First-principles data

Compound  Space group  System  expt.  Functional  Remark  Result
AsTaTe4  #65  at 2 gigapascals  -  PBE  -  mean atomic volume 30.1 Å³ per atom
PbSiSb2  R3m  at 4 GPa  -  rev-vdW-DF2  -  lattice parameter along the a axis 3.649 angstrom; c 29.11 angstrom; ρ 7.105 g cm⁻³; average distance from each atom to its closest neighbor 2.675 angstrom; minimum distance from Pb to its nearest neighbors 3.083 angstrom; maximum distance from Pb to its first-shell neighbors 3.394 angstrom
ordered W0.75Mo0.25Se3  #123  -  -  LDA  doubtful: it includes the strain energy of another functional's geometry  formation energy 0.25 eV per atom
BiSbSe2Te  -  freestanding sheet  -  optB86b-vdW  -  IP 5.77 eV
AgCu3Ni2Sn2  R3m  at 2.5 GPa  -  PBE  -  mean atomic volume 14.5 Å³ per atom
CaGa2Al2  #12  -  -  PBEsol  -  average of the 16 shortest interatomic distances from the Ca site 3.392 angstrom
Li2MnFeO4  I-4m2  -  -  MACE-MPA-0 (machine-learned potential)  -  mean atomic volume 9.6 Å³ per atom
ordered TiS1.25Te0.25Se0.5  #8  lattice fixed to that of Sn4S5TeSe2  -  HSEsol  doubtful: a control may not isolate what it is meant to, or may not be quite as described  calculated E_gap 0.63 eV
Ba2TiSnO6  #225  (001) biaxial strain, ε = -1.2%  -  PBEsol  -  total energy per atom referenced to zero strain 4.369 meV/atom; mean in-plane stress σ∥ (positive = tensile) -4.218 GPa
Ag2P  #191  -  -  MACE-MPA-0 (machine-learned potential)  -  mean atomic volume 17.7 Å³ per atom
wurtzite CuCl  P63mc  +1% biaxial strain in the (0001) plane, other dimensions held  unstrained CuCl (F-43m): highest zone-centre phonon 173 cm⁻¹ (single crystal, 80 K, Raman)  SevenNet-l3i5 (machine-learned potential)  without LO-TO splitting  highest phonon wavenumber at q = 0 (without LO–TO splitting) 227 cm⁻¹
Si5C3  Pm  -1% uniaxial strain along [100]  -  AM05  -  density of states N(E) averaged over approximately EF ± 0.2 eV 0.133 states/eV per atom
ordered Ta0.5Nb0.5Co2  #166  -2% strain applied along the [1-100] axis  -  PET-OMat-S (machine-learned potential)  -  total energy per atom referenced to zero strain 5.039 meV/atom; uniaxial tensile stress (negative in compression) -6.410 GPa
brucite-type H2CdO2  -  (0001) biaxial strain, ε = +0.5%  -  HSE06@PBE  -  calculated direct gap Eg,dir 3.717 eV
PbZrO3  #99  (001) biaxial strain, ε = -1%  -  rev-vdW-DF2  -  electron band mass 0.32 m_0
CsCl-type FeCo  -  -  ordered moment 3 μB (CuZn type, for Fe, ordered state)  SCAN  -  density of states N(E) averaged over approximately EF ± 0.2 eV 0.377 states/eV per atom; average Fermi velocity 6.300 10⁵ m/s; spin polarisation in the vicinity of the Fermi level -28.74 %; maximum site-projected spin moment 2.982 Bohr magnetons
Lu2HfSiO7  #8  -  -  SevenNet-0 (machine-learned potential)  without LO-TO splitting  highest phonon wavenumber at q = 0 (without LO–TO splitting) 966 cm⁻¹
B4SbP3  #215  -  -  PET-OMAD-S (machine-learned potential)  -  Hill-averaged shear modulus GH 108.5 GPa; aggregate Young's modulus Y (VRH) 258.8 GPa; stiffness matrix element C11 251.7 GPa; stiffness matrix element C12 84.66 GPa; stiffness matrix element C44 129.2 GPa; Hill-averaged Poisson ratio 0.193
ordered Mg0.5Hg0.5Se0.25Te0.75  #25  -  -  PBE  -  ρ 5.604 g cm⁻³; average distance from each atom to its closest neighbor 2.749 angstrom; lattice parameter along the a axis 4.596 angstrom; cell parameter along the b axis 9.202 angstrom; c 6.387 angstrom; average of the 4 shortest interatomic distances from the Mg site 2.766 angstrom
Nb8Al2C3N3  #164  -  -  MACE-MPA-0 (machine-learned potential)  -  mean atomic volume 12.9 Å³ per atom
PtSn2S6  #164  -  -  PBEsol  -  calculated direct gap Eg,dir 1.454 eV
Na2CO3  P63/mmc  +4.5% biaxial strain in the (0001) plane  -  r2SCAN  doubtful  harmonic mean of the directional hole effective masses 2.399 m_0
6H-SiC  P63mc  +1.5% uniaxial strain along [0001]  unstrained SiC (6H, P63mc): electron mass 0.61 m_e  r2SCAN+D3(BJ)  doubtful: the k-points may have missed a band edge, or a crossing of bands  electron band mass 0.61 m_0
Ca2N  #166  lattice fixed to that of Sr2N  unstrained Ca2N (R-3m): plasma energy 2.78 eV (Drude-Lorentz fit to reflectivity)  PBEsol  -  density of states N(E) averaged over approximately EF ± 0.2 eV 0.309 states/eV per atom; average Fermi velocity 4.675 10⁵ m/s; direction-averaged Drude plasma frequency 2.501 eV; basal-plane Drude plasma energy ħω_p 3.019 eV; bare c-axis plasma frequency ωp,c 0.732 eV; direction-averaged ρλ 37.13 10⁻¹⁶ Ω m²
K3AuH4O4  Imm2  -  -  PBE  -  calculated E_gap 0.28 eV
ordered Sc0.5Ga0.5N  #156  (11-20) biaxial strain, ε = +1%  -  PBE  -  mean atomic volume 13.4 Å³ per atom
Sc5InN6  P2/m  -1% uniaxial strain along [010]  -  PBE  without LO-TO splitting  highest phonon wavenumber at q = 0 (without LO–TO splitting) 627 cm⁻¹
ordered Cd0.5Mg0.5S0.5Se0.5  #156  +1.5% [1-100] uniaxial strain, lateral dimensions fixed  -  PBE+D4  -  harmonic mean of the directional hole effective masses 0.410 m_0
chalcopyrite MgSiN2  #122  -  -  PBEsol  -  mean atomic volume 10.6 Å³ per atom
MoReS2Se2  #8  -  -  LDA (VWN)  -  density of states N(E) averaged over approximately EF ± 0.2 eV 0.415 states/eV per atom
TaWMo2Se8  Cm  +0.75% uniaxial strain along [010]  -  r2SCAN+rVV10  -  total energy per atom referenced to zero strain 0.565 meV/atom; uniaxial tensile stress (negative in compression) 1.244 GPa
InAuO  #67  -  -  PBE  -  mean atomic volume 21.8 Å³ per atom